DFT results

Task: estimate the MACE-MPA-0 (machine-learned potential) result for orthorhombic In2GaAlSb4 in No. 25.
Answer: shear modulus (Hill average) 20.71 GPa, Young's modulus (Hill average) 53.96 GPa, Poisson's ratio (Hill average) 0.303, Vickers hardness (empirical estimate) 3.127 GPa, longitudinal speed of sound in a polycrystal 3.775 km/s and transverse speed of sound in a polycrystal 2.007 km/s

Measurements on Sr (Fm-3m) find a bulk modulus of 11.6 GPa (298 K, isothermal).
Q: What does PET-OMAD-S (machine-learned potential) give for bcc Sr?
A: The bulk modulus is 12 GPa.

Q: What does r²SCAN+rVV10 give for orthorhombic Pb2SnTiO6 in No. 25 (shear strain of +6.75% between the [100] and [001] directions)?
A: The computed band gap is 2.36 eV.

Q: What does PBE give for rhombohedral ordered Ge0.9Si0.1 in No. 160?
A: The formation energy is 0.01 eV per atom.

Q: What does PBE give for orthorhombic ordered InP0.4As0.6 in No. 44?
A: The lowest optical phonon at the zone centre (negative if imaginary) is 45.10 cm⁻¹.

Task: estimate the PET-OMat-S (machine-learned potential) result for monoclinic PtRuGeSi in No. 6.
Answer: shear modulus (Hill average) 76.86 GPa, Young's modulus (Hill average) 201.3 GPa, Poisson's ratio (Hill average) 0.309, longitudinal speed of sound in a polycrystal 5.057 km/s, transverse speed of sound in a polycrystal 2.657 km/s and elastic Debye temperature 357.7 K

Measurements on InGaZnO4 (amorphous) find a density of 5.9 g/cm³ (film, X-ray reflectivity).
Task: estimate the PBE result for InGaZnO4 in R3m (+0.75% biaxial strain in the (0001) plane).
Answer: lattice constant a 3.381 Å, lattice constant c 25.92 Å, density 6.092 g/cm³, mean distance to the nearest neighbour 2.012 Å, shortest distance from In to its first shell of neighbours 2.222 Å and longest distance from In to its first shell of neighbours 2.228 Å

Task: estimate the PBE result for orthorhombic W2TiVO8 in No. 71 (remark: not the ground state).
Answer: longitudinal speed of sound in a polycrystal 7.055 km/s, transverse speed of sound in a polycrystal 3.919 km/s and elastic Debye temperature 585.3 K

Q: What does SCAN give for rhombohedral BiFeO3 in No. 161 (biaxially strained by -2.25% in the (0001) plane)?
A: The computed smallest direct gap is 2.014 eV.

Q: What does PBE give for monoclinic Co5AgCu2 in No. 6 (biaxially strained by -0.8% in the (100) plane)?
A: The net magnetic moment is 1.04 μB per atom.

Task: estimate the PBEsol result for orthorhombic Co2Ni3Si10 in No. 71 (+2% (001) biaxial strain, out-of-plane dimension fixed).
Answer: mean distance to the nearest neighbour 2.312 Å, shortest distance from Ni to its first shell of neighbours 2.325 Å and longest distance from Ni to its first shell of neighbours 2.382 Å

Q: What does r²SCAN+rVV10 give for orthorhombic Y2TaNbO8 in No. 71?
A: The computed band gap is 2.73 eV.

Q: What does PBEsol give for hexagonal Mg2Sc in No. 194?
A: The volume is 23.1 Å³ per atom.

Q: What does SevenNet-l3i5 (machine-learned potential) give for trigonal VMoN2 in No. 164 (+3% uniaxial deformation along [0001])?
A: The volume is 9.6 Å³ per atom.

Experimentally, Ru (P63/mmc) at ambient pressure has a volume of 13.55 Å³/atom (diffraction).
Q: What does GFN1-xTB (tight binding) give for fcc Ru (4 GPa)?
A: The volume is 13.8 Å³ per atom.

Task: estimate the LDA result for hexagonal MoZrN2 in No. 187 (lattice parameters set to HfZrN2 values) (remark: doubtful).
Answer: mean Fermi velocity 3.231 10⁵ m/s

Task: estimate the PBEsol result for monoclinic InGa3Al2N6 in No. 8.
Answer: volume 11.7 Å³ per atom

Task: estimate the HSE06 result for orthorhombic Sn2ZrTiO6 in No. 25.
Answer: computed smallest direct gap 3.141 eV

Task: estimate the PBEsol result for rhombohedral TaVGe2 in No. 166 (remark: not the ground state).
Answer: density of states within about 0.2 eV of the Fermi level 1.046 states/eV per atom, mean Fermi velocity 2.373 10⁵ m/s, spin polarisation near the Fermi level 32.90 % and largest spin moment on one atom 0.846 μB

Q: What does PET-OMAD-S+D3(BJ) (machine-learned potential) give for cadmoselite (CdSe) (+1% uniaxial deformation along [0001]) (remark: without LO-TO splitting)?
A: The highest zone-center phonon frequency is 193 cm⁻¹.

Q: What does PET-MAD-S 1.6 (machine-learned potential) give for trigonal Na2CuBr3 in No. 164?
A: The lowest optical phonon at the zone centre (negative if imaginary) is -28.09 cm⁻¹.

Task: estimate the PET-MAD-S 1.6 (machine-learned potential) result for rhombohedral CdGeN2 in No. 160 (remark: without LO-TO splitting).
Answer: highest zone-center phonon frequency 847 cm⁻¹

Experimentally, LiCl (Fm-3m) has a band gap of 9.5 eV (rock-salt, approximate).
Task: estimate the GW (G0W0@PBE) result for rock-salt LiCl in Fm-3m.
Answer: computed smallest direct gap 9.150 eV

In experiments on Ga2O3 (Ia-3), a = 9.255 Å (film, X-ray diffraction). In experiments on Ga2O3 (alpha, R-3c), the density is 6.44 g/cm³.
Task: estimate the PBEsol result for Ga2O3 in Ia-3.
Answer: density 6.197 g/cm³, mean distance to the nearest neighbour 1.945 Å, lattice constant a 9.297 Å and mean distance from the Ga site to its 6 nearest neighbours 2.004 Å